DFT results

trigonal La4As2I3 (P-3m1, no. 164) | r2SCAN+rVV10 | calculated energy gap: 0.00 eV
orthorhombic YIrCd2 (Cmcm, no. 63), (112)-oriented surface | r²SCAN | work function: 3.84 eV
hexagonal CaZn5 (P6/mmm, no. 191), (0001)-oriented surface | r²SCAN (remark: on the CaZn2 side of (0001), C next to Ca, H to Ca and Zn) | r²SCAN barrier height E_b for dissociative chemisorption of gaseous CH4: 1.855 eV | DFT-r2SCAN reaction barrier for CH4 dissociation from the adsorbed molecular precursor: 1.97 eV | r2SCAN TS energy for CH4 dissociation relative to the gas-phase molecule and clean surface: 1.86 eV
ScZrSe6 (Pm) | optB86b-vdW | interlayer sliding barrier: 1.37 meV/Å^2 | sliding energy barrier (higher value if there are two interlayer gaps): 1.37 meV/Å^2
tetragonal ScVSi (P4/nmm, no. 129) | r2SCAN+rVV10 | elongation of the equilibrium crystal shape: 1 | Wulff shape flatness: 1.48 | percentage of total facet area from the dominant form in the equilibrium morphology: 42 % | weighted surface energy of the Wulff shape: 1.816 J m⁻² | formation energy of a 5 nm nanoparticle: -0.446 eV per atom | ECS sphericity: 0.90
orthorhombic Cu2SnTe2S (Imm2, no. 44) | r2SCAN+rVV10 | net magnetization: 0.00 μB per atom
tetragonal Be2PbSiP4 (I-4, no. 82) | r²SCAN | mass per unit volume: 4.19 g/cm³ | energy relative to the most stable decomposition products: 126 meV per atom | cohesive energy: 3.83 eV per atom
orthorhombic Pd4Au3 (Immm, no. 71), B in an interstitial position | r²SCAN | B binding energy (one added atom): 0.89 eV | excess volume of the cell with one added B atom over the pristine cell: 9.1 Å3 | change in total magnetic moment of the cell on adding one B atom: 0.00 μB
cubic PrEuPd4 (F-43m, no. 216), (100)-oriented surface | r²SCAN | work function: 3.11 eV
orthorhombic CaYSi2 (Amm2, no. 38) | r²SCAN | enthalpy of formation: -0.71 eV per atom
orthorhombic MgIrIn (Pmmm, no. 47) | r²SCAN | shear modulus: 56 GPa | E-modulus: 143 GPa
NdCu4Si2 (Cmmm) | r²SCAN | enthalpy of formation: -0.41 eV per atom
tetragonal Ba3In2O5Cl2 (I4/mmm, no. 139) | HSE06 with spin-orbit coupling where it matters, at 300 K | electron density-of-states effective mass (HSE06): 0.35 mₑ
cubic Hf7ZrSn8F48 (Fm-3m, no. 225) | r2SCAN0 | net magnetization: 0.00 μB per atom
monoclinic CuRhTe4 (P2_1/c, no. 14), (100)-oriented surface | r²SCAN | surface energy σ: 0.35 J m⁻²
tetragonal Ba15Cu32SnO32 (I-4m2, no. 119) | HSE06 | calculated energy gap: 2.68 eV
orthorhombic Sr3As4 (Fdd2, no. 43) | r2SCAN+rVV10 | volume: 28.3 Å^3/atom [expt.: volume 28.30 Å³/atom (diffraction)]
orthorhombic ordered InAs0.75P0.25 (Pmm2, no. 25), Ge incorporated on the As sublattice | the study of a defect (r2SCAN+rVV10, against HSE06's band edges) | ΔH_f of the defect at E_F = E_VBM + E_g/2 in its most favorable growth limit: 0.70 eV
monoclinic Th3IrSe2 (C2/m, no. 12) | r²SCAN | volume: 27.5 Å^3/atom
Ba8Ti3Nb4O24 (P-3m1) | HSE06 | calculated energy gap: 3.51 eV
monoclinic Mg2Cd2TeSe3 (C2, no. 5) | r²SCAN | volume: 29.1 Å^3/atom
triclinic Sr3Ca3Ru4O14 (P1, no. 1) | r²SCAN | elongation of the equilibrium crystal shape: 1.02 | Wulff shape flatness: 1.319 | percentage of total facet area from the dominant form in the equilibrium morphology: 40 % | weighted surface energy of the Wulff shape: 1.08 J m⁻² | formation energy of a 5 nm nanoparticle: -2.122 eV per atom | ECS sphericity: 0.88
orthorhombic La4Ni3Rh (Pmm2, no. 25) | r²SCAN | enthalpy of formation: -0.40 eV per atom
orthorhombic ZrCuSi (Pnma, no. 62) | r²SCAN | volume: 15.4 Å^3/atom